Simulation summary

Task: estimate the PET-OMAD-S (machine-learned potential) result for ordered Sr<sub>0.5</sub>Ca<sub>0.5</sub>Te (No. 123).
Answer: bulk modulus 40 GPa

Q: What does r2SCAN give for AgAl (No. 194)?
A: The DOS within ~0.2 eV of E<sub>F</sub> is 0.265 states/eV per atom and the average Fermi velocity is 10.11 10⁵ m/s.

Task: estimate the r2SCAN result for CoRuAl<sub>2</sub> (No. 123) (1 + 1 superlattice).
Answer: bulk modulus 205 GPa

As measured, LiI (P63mc) has an optical gap of 6.12 eV (film, exciton spectrum).
Task: estimate the SCAN result for LiI (No. 186).
Answer: calculated E<sub>gap</sub> 5.03 eV

Q: What does RPBE give for Zn2SiO4 (Fd-3m)?
A: The electron band mass is 0.29 mₑ.

When NbC (Fm-3m) is measured, the volume is 11.16 Å³/atom (diffraction).
Q: What does r2SCAN give for rock-salt NbC (No. 225)?
A: The average volume per atom is 11.3 Å³/atom.

Q: What does PBE give for LuAuGe (No. 186) (remark: doubtful: it includes the strain energy of another functional's geometry)?
A: The formation energy from the elements is -0.74 eV atom⁻¹.

In the lab, KCl (Fm-3m) shows a volume of 31.15 Å³/atom (diffraction).
Task: estimate the PBEsol result for rock-salt KCl (Fm-3m).
Answer: average volume per atom 30.1 Å³/atom